First-principles data

We ran PET-OMat-S (machine-learned potential) on MgCd₂SSe₂ (space group Imm2) and found that its V/N is 27 A^3/atom.

When ordered Cd₀.₅Zn₀.₅Ga₂O₄ (space group F-43m) is calculated with LDA, the theoretical VBM–CBM gap is 1.7 eV.

When La₂RuAlO₆ (space group I4/m) is calculated with PBE (remark: without LO-TO splitting), the ω_max(Γ) is 723 cm⁻¹.

When Ag₂In (space group P6₃/mmc) (at 5 GPa) is calculated with PBE, the V/N is 19 A^3/atom.

When HfNbVIrO₈ (space group Pmmm) is calculated with PBEsol, the ρ is 7.982 g cm⁻³, the nearest-neighbor distance averaged over all atoms is 1.976 Å, the a-axis length is 3.123 Å, the lattice parameter b is 6.535 Å, the cell parameter along the c axis is 6.549 Å and the average distance from the Ir site to its 6 nearest neighbors is 1.984 Å.

As measured, VB2 (hexagonal, P6/mmm) has a formation enthalpy of -203.9 kJ/mol. We ran PBE on VB₂ (space group P6₃/mmc) and found that its formation energy per atom is -0.6 eV atom⁻¹.

As measured, unstrained MoS2 (2H, P63/mmc) has a hole mass of 0.8 m_e (in the basal plane, 20 K, ARPES). When 3R-MoS₂ (space group R3m) (-1% biaxial strain in the (0001) plane) is calculated with r2SCAN, the orientationally averaged effective hole mass (harmonic average) is 0.695 m_e.

When GdPr₂Ni₆Zn₉ (space group P6/mmm) is calculated with PBE+U, the formation energy per atom is -0.4 eV atom⁻¹.

When ordered In₀.₂₅Ga₀.₇₅Sb (space group P-43m) is calculated with PBE, the formation energy per atom is -0.1 eV atom⁻¹.

When Ru₂Pt (space group Immm) is calculated with PBEsol, the a-axis length is 2.694 Å, the lattice parameter b is 3.786 Å, the cell parameter along the c axis is 8.159 Å, the ρ is 15.85 g cm⁻³ and the nearest-neighbor distance averaged over all atoms is 2.638 Å.

We ran r2SCAN on CsInMo2O8 (space group P-3m1) and found that its V/N is 20 A^3/atom.

Measurements on unstrained CdAs2O6 (P-31m) find a volume of 10.91 Å³/atom (293 K, diffraction). We ran LDA on CdAs₂O₆ (space group P-31m) (-0.75% biaxial strain in the (0001) plane) and found that its V/N is 11 A^3/atom.